According to RPBE, a (100)-oriented surface of tetragonal CdSrSbF (P4/nmm, tetragonal) (8.9 Å slab) has a theoretical lowest direct band-gap energy E_dir of 0.787 eV.
At the r2SCAN meta-GGA level, a (010)-oriented surface of monoclinic Zn4CaSrP4 (C2/m, monoclinic) (4.0 Å slab) shows a conduction band minimum below the vacuum level of 2.5 eV.
According to DFT (PBEsol), WTiO4 (I-4m2) has a volume per atom of 11 Å^3/atom.
According to MACE-MPA-0 (machine-learned potential), a neutral Zn-on-Mg antisite in Mg2ZnO3 (C2/m) (under -1% of biaxial strain in the (11-20) plane ({110} on the underlying cubic axes), 24-atom cell, from the pure elements) has a defect formation energy of 2.8 eV.
According to MACE-MPA-0 (machine-learned potential), hexagonal ordered Mg0.5Zn0.5Se (P63mc, hexagonal) has a volume per atom of 25 Å^3/atom.
At the DFT (PBEsol) level, orthorhombic MoV3Ti4N4 (Pmm2, orthorhombic) shows a density of states within about 0.4 eV of the Fermi energy of 0.683 states/eV per atom.
According to r2SCAN meta-GGA, trigonal HfSeS (P3m1, trigonal) has a theoretical largest spacing between adjacent energy levels near the Fermi level of 1.091 eV and a theoretical energy of the lowest unoccupied state relative to the highest occupied state of 1.091 eV.
At the DFT (PBE) level, a (010)-oriented surface of monoclinic NiZr2P (P21/m, monoclinic) (3.6 Å slab) shows a density of states within about 0.2 eV of the Fermi energy of 1.240 states/eV per atom.
According to revPBE, neutral Ta_Nb in orthorhombic NbTa2HfC4 (Cmmm, orthorhombic) (32-atom host supercell) has a density of states within about 0.4 eV of the Fermi energy of 0.297 states/eV per atom.
When Sc2MnSe4 (Fd-3m) is measured, the ordered moment is 3.57 μB (for Mn, 1.25 K, neutron powder diffraction). At the RPBE level, Sc2MnSe4 (I41/amd) shows a max. atomic spin moment m_s of 4.164 μB.
According to PBE+D3(BJ), monoclinic MoW2S6 (Cm, monoclinic) has a theoretical lowest direct band-gap energy E_dir of 1.501 eV.
According to DFT-LDA, Sb_Te (site 2 of 3) in trigonal ordered GaTe0.75Se0.25 (P3m1, trigonal) (1 of 12 replaced) (remark: doubtful: it includes the strain energy of another functional's geometry) has a substitution energy E_sub of 1.0 eV.